DFT results

formula & space group & system & functional & remark & result & measured \\
\hline
HfTaVC2 & R3m & neutral Ta-on-Hf antisite defect (Ta_Hf), 35-atom cell, μ_i = μ_i(pure element) & r2SCAN+D3(BJ)-ATM & - & formation enthalpy -0.08 eV & - \\
Cu2GeS3 & Fdd2 & - & AM05 & doubtful: it includes the strain energy of another functional's geometry & enthalpy of formation -0.29 eV per atom & Cu2GeS3 (Cc): formation enthalpy -213.7 kJ/mol (298 K, EMF with Cu4RbCl3I2 solid electrolyte) \\
Hg2SnGeAs4 & Fmm2 & - & DFT (r2SCAN) & - & average DOS within approximately ±0.4 eV of the Fermi level 0.160 states/eV per atom & - \\
AuAsS4 & P-1 & Ge substituting for As, 16.7% Ge & HSE06+D3(BJ) & - & theoretical maximum gap around the Fermi energy 1.290 eV & - \\
MgZr2N3 & Pnma & (001) surface, 9.5 Å film & hybrid DFT (HSE06) & - & theoretical electronic band gap 0.00 eV & - \\
NbNi4Al5 & P4/mmm & - & MS0 & - & average DOS within approximately ±0.2 eV of the Fermi level 0.380 states/eV per atom & - \\
(11-20)-oriented Cd3ZnS2Te2 surface & P3m1 & film 6.4 angstroms in thickness & hybrid DFT (HSE06) & - & γ_surf 0.25 J/m² & - \\
(110)-oriented CuMoO4 surface & Cmcm & film 9.6 angstroms in thickness & rev-vdW-DF2 & - & total magnetic moment per atom 0.15 Bohr magnetons per atom & - \\
(010)-oriented Pd5Ag surface & Cmmm & film 11.7 angstroms in thickness & DFT-PBEsol & - & average DOS within approximately ±0.2 eV of the Fermi level 1.489 states/eV per atom & - \\
HfTaNi6 & P-6m2 & Pt atom occupying a Ni lattice site (Pt_Ni) (site 1 of 2), 1 out of 18 & PET-OMat-S (machine-learned potential) & - & substitutional energy -0.66 eV & - \\
SrAuCuGe2 & I-4m2 & - & DFT-PBEsol & - & bulk modulus K 81 GPa & - \\
wolframite-type ScNbO4 & - & Sb atom occupying a Nb lattice site (Sb_Nb), 1 out of 4 & hybrid DFT (HSE06) & - & lattice parameter a 4.804 Å; lattice parameter b 5.668 Å; c lattice constant 5.101 Å; ⟨d⟩ from the doped site to its 6 NNs 1.988 Å; lattice volume change on a per-atom basis 0.119 % & - \\
TiFeCuAl & F-43m & (110) surface, 4.1 Å film & DFT (r2SCAN) & - & vacuum work function 4.22 eV & - \\
(11-20)-oriented FeCoNi2 surface & P-3m1 & film 6.2 angstroms in thickness & DFT-PBEsol & - & vacuum work function 4.49 eV & - \\
(010)-oriented ordered Zr0.5Ti0.5N surface & C2/m & film 6.2 angstroms in thickness & DFT (r2SCAN) & - & vacuum work function 3.07 eV & - \\
Mg4Au2In & R-3m & neutral Mg vacancy (10-fold site), 28-atom cell & DFT-PBEsol & - & average DOS within approximately ±0.4 eV of the Fermi level 0.335 states/eV per atom & - \\
Ga4P3Sb & I-42m & (100) surface, 14.0 Å film & optPBE-vdW & - & electron affinity 4.57 eV & - \\
Ti3V2C5 & - & (010) film, about 8 Å thick & BLYP & - & average DOS within approximately ±0.2 eV of the Fermi level 0.272 states/eV per atom & - \\
LaPbO & P4/nmm & - & SevenNet-0 (machine-learned potential) & - & bulk modulus K 51 GPa & - \\
(100)-oriented CdHg4S2Se3 surface & Imm2 & film 8.5 angstroms in thickness & hybrid DFT (HSE06) & - & theoretical electronic band gap 1.44 eV & - \\
Nb3Ru & Pm-3n & neutral C in an interstitial position (C_i), 32-atom supercell & AM05 & - & average DOS within approximately ±0.4 eV of the Fermi level 0.760 states/eV per atom & - \\
(100)-oriented Cd2HgTe3 surface & Cmc2_1 & film 13.8 angstroms in thickness & DFT (r2SCAN) & - & theoretical electronic band gap 1.33 eV & - \\
(010)-oriented Ba2IrPdIn4 surface & Amm2 & film 11.3 angstroms in thickness & r2SCAN+SOC & - & average DOS within approximately ±0.2 eV of the Fermi level 0.572 states/eV per atom & - \\
PdTaF6 & C2/m & sheet, 1 layer & rVV10 & - & enthalpy of formation -2.53 eV per atom & - \\
(010)-oriented Ir2Al8Ge surface & C2/m & film 21.4 angstroms in thickness & hybrid DFT (HSE06) & doubtful: it includes the strain energy of another functional's geometry & γ_surf 1.40 J/m² & - \\
Ga5AlP3As3 & P3m1 & neutral As monovacancy (V_As) (site 1 of 3), 36-atom supercell & EV93 & - & theoretical E_gap (HOMO-LUMO) 0.000 eV & - \\
SnGeS2Se2 & P2_1/m & isolated sheet, 1-layer slab & HSE06+BSE & - & binding energy E_bind of the lowest momentum-direct exciton 0.617 eV & - \\
Ag9In2Bi & P4/mmm & neutral Ag monovacancy (V_Ag) (site 1 of 4), 24-atom cell, μ_i = μ_i(pure element) & PET-OMat-S (machine-learned potential) & - & formation enthalpy 0.38 eV & - \\
(11-20)-oriented PtCu2 surface & P-3m1 & film 5.3 angstroms in thickness & DFT-PBEsol & - & γ_surf 2.08 J/m² & - \\
Au3Cu7 & P-1 & neutral Cu-on-Au antisite defect (Cu_Au) (next to 2 Au and 10 Cu), 30-atom supercell & hybrid DFT (HSE06) & - & average DOS within approximately ±0.4 eV of the Fermi level 0.224 states/eV per atom & - \\
BaPd5Ga2 & Immm & Au substituting for Pd (9-fold site), 1 in 20 & SOGGA & - & average DOS within approximately ±0.4 eV of the Fermi level 0.346 states/eV per atom & - \\
CdZn4Se4Te & I-4m2 & - & PBEsol+D3(BJ) & doubtful: it includes the strain energy of another functional's geometry & enthalpy of formation -0.42 eV per atom & - \\